First-principles data

Within HSE06, rhombohedral Hf₂InC (space group R3m) is found to have a calculated band gap of 0.0 eV. In the lab, Hf2InC (211 MAX phase, P63/mmc) shows a band gap of 0 eV (a metal, no gap). tetragonal ordered Sn₀.₅Ge₀.₅S₂ (space group I4̄) (+4.5% (100) biaxial strain, out-of-plane dimension fixed) was studied in sX-LDA, where its calculated band gap equals 2.7 eV. Within HSE06, tetragonal CaMgZn₂Cd (space group I4̄m2) is found to have a calculated band gap of 0.0 eV. Within HSE06+D3(BJ), BeZnS2 (space group P-4m2) is found to have a calculated band gap of 4.1 eV. tetragonal CuHg₂InSe₄ (space group I4̄) (+1% (001) biaxial strain, out-of-plane dimension fixed) was studied in HISS, where its calculated band gap equals 0.7 eV. trigonal GeS (space group P3m1) (+2% (0001) biaxial strain, out-of-plane dimension fixed) was studied in HSE12s, where its calculated band gap equals 1.1 eV. As measured, unstrained GeS (orthorhombic layered, Pnma) has a band gap of 1.69 eV (80 K, optical absorption). Within optB86b-vdW, α-TeO₂ (-2% biaxial strain parallel to (110)) is found to have a calculated band gap of 2.9 eV. Experimentally, unstrained TeO2 (α, P41212) has an optical gap of 3.75 eV. Within HSE06, hexagonal Hf₂Ta₂Al₃ (space group P6/mmm) is found to have a calculated band gap of 0.0 eV. tetragonal Cu₃AuAl₄ (space group P4/mmm) was studied in WC, where its calculated band gap equals 0.0 eV. Within r2SCAN0, monoclinic Sn₄HgPbS₂Te₄ (space group Cm) is found to have a calculated band gap of 1.0 eV. monoclinic AuPS₂ (space group Cm) (+1.6% [001] uniaxial strain) was studied in PBEsol+D3(BJ) (remark: doubtful: the k-points may have missed a band edge, or a crossing of bands), where its calculated band gap equals 0.3 eV. Within LAK, tetragonal Ge₂Si (space group I4₁/amd) is found to have a calculated band gap of 1.0 eV. NiSi2 (space group Cmce) was studied in vdW-DF2, where its calculated band gap equals 0.0 eV. rhombohedral Pt₃Sn₂Pb (space group R32) was studied in HSE12, where its calculated band gap equals 0.0 eV. Within GW (G0W0@HSE06), cubic LaAlH₆ (space group Fm3̄m) is found to have a calculated band gap of 4.4 eV. Within DD-RSH-CAM, monoclinic Mg₃HfZr₂N₆ (space group C2/m) is found to have a calculated band gap of 2.4 eV. Within PBEsol, ilmenite-type MgTiO₃ is found to have a calculated band gap of 3.6 eV. Experimentally, it has a band gap of 3.7 eV (geikielite). Ba2ZrTiO6 (space group Fm-3m) (+1.5% uniaxial strain along [111], other dimensions held) was studied in r2SCAN0+SOC, where its calculated band gap equals 4.8 eV. In experiments on unstrained Ba2ZrTiO6 (alloy, Pm-3m), the band gap is 3.3 eV (diffuse reflectance). orthorhombic ordered Ga₀.₁₂₅Al₀.₈₇₅N (space group Cmmm) was studied in r²SCAN, where its calculated band gap equals 4.2 eV. SnB2O3Cl2 (space group P31m) was studied in HSE06, where its calculated band gap equals 3.6 eV. monoclinic InAuI₂ (space group C2/m) (-0.5% [100] uniaxial strain) was studied in PBEsol (remark: doubtful: the gap is so narrow that the bands may be crossed or inverted), where its calculated band gap equals 0.0 eV. Within HSE12s, orthorhombic NiSnSb (space group Pmn2₁) is found to have a calculated band gap of 0.0 eV. orthorhombic SrCuO₂ (+2.4% [010]/[001] shear strain) was studied in HSE12s, where its calculated band gap equals 0.0 eV. Experiment gives SrCuO2 (Cmcm) an optical gap of 1.42 eV (roughly, for light polarised along the Cu–O chains, at 300 K, by optical absorption and photoreflectance, on a single crystal). Within GW (G0W0@PBEsol), NbIrPb (space group F-43m) is found to have a calculated band gap of 1.0 eV.